DFT (PBE) predicts that orthorhombic CoNiB [Ima2, No. 46] (under biaxial strain of -1% in the (001) plane) has a cell length a of 4.167 Å, a unit cell dimension b of 4.924 Å, a cell parameter along the c axis of 5.027 Å, a density of 8.271 g/cc, an average distance from each atom to its closest neighbor of 2.106 Å and a shortest Ni nearest-neighbour distance of 2.116 Å.
revPBE gives trigonal InBAl2N4 [P3m1, No. 156] a calculated energy gap of 1.25 eV.
r2SCAN+D3(BJ) gives trigonal InAlN2 [P3m1, No. 156] (under biaxial strain of +1% in the (0001) plane) a hole eff. mass (directional harmonic avg.) of 0.498 mₑ, a strain energy E_s of 2.623 meV/atom and a half-trace of the in-plane stress tensor (compression negative) of 3.238 GPa.
r2SCAN meta-GGA predicts that β-LiAl [Fd-3m] (+1.5% biaxial strain in the (001) plane) (remark: without LO-TO splitting) has a highest optical phonon frequency at Γ of 361 1/cm.
DFT (PBE) predicts that monoclinic Hf2CN [C2/m, No. 12] (R-3m configuration) has a density of states within about 0.4 eV of the Fermi energy of 0.229 states/eV per atom and a ΔE relative to the C2/m configuration of -7.311 meV/atom.
MACE-MPA-0 (machine-learned potential) predicts that hexagonal CdS has a C44 of 12.79 GPa. Experimentally, it has a C44 of 15 GPa.
rev-vdW-DF2 predicts that trigonal PbSi4C4Sn [P3m1, No. 156] (+2.4% biaxial strain in (0001), no Poisson relaxation) has a density of states within about 0.2 eV of the Fermi energy of 0.188 states/eV per atom, a strain energy E_s of 17.03 meV/atom and a half-trace of the in-plane stress tensor (compression negative) of 7.281 GPa.
LAK predicts that tetragonal Cs2AgSbI6 [P4/mmm, No. 123] has a volume of 46.2 Å³/atom.
PET-MAD-S 1.6 (machine-learned potential) predicts that Sn3SiGe4 [P3m1] has a volume of 27.2 Å³/atom.
r2SCAN meta-GGA gives cubic BaPbTi2O6 [Fm-3m, No. 225] a Poisson's ratio (Hill) of 0.252, a longitudinal acoustic velocity (polycrystalline average) of 6.844 km/s, a transverse acoustic velocity v_T in polycrystalline form of 3.939 km/s and a Debye temperature from elastic constants of 561.7 K.
PBE0 predicts that CdAs2 [I4122] (+3% biaxial strain in the (001) plane) has a calculated energy gap of 1.59 eV. Measurements on unstrained CdAs2 (tetragonal, I4122) find a band gap of 1.0 eV.
GLLB-SC gives cubic GaAs (3 GPa) a hole eff. mass (directional harmonic avg.) of 0.134 mₑ. Experiment gives GaAs (F-43m) at ambient pressure a hole mass of 0.45 m_e (valence band mass).
PET-OMat-S (machine-learned potential) gives monoclinic TaW2Mo2 [C2/m, No. 12] (under biaxial strain of +0.8% in the (001) plane) a volume of 16.5 Å³/atom.
HSE06@PBE gives monoclinic GeSi2N4 [P2_1/m, No. 11] (+0.5% uniaxial deformation along [001]) a calculated energy gap of 4.96 eV.
DFT (PBEsol) gives trigonal Ti4In2CO [P-3m1, No. 164] (under biaxial strain of -1% in the (0001) plane) a cell length a of 3.061 Å, a cell parameter along the c axis of 13.97 Å, a density of 6.582 g/cc, an average distance from each atom to its closest neighbor of 2.304 Å, a shortest O nearest-neighbour distance of 2.098 Å and a maximum distance from O to its first-shell neighbors of 2.098 Å.
DFT (PBE) predicts that tetragonal MgSc2GeO6 [P4/mmm, No. 123] has a calculated E_g (direct) of 1.888 eV.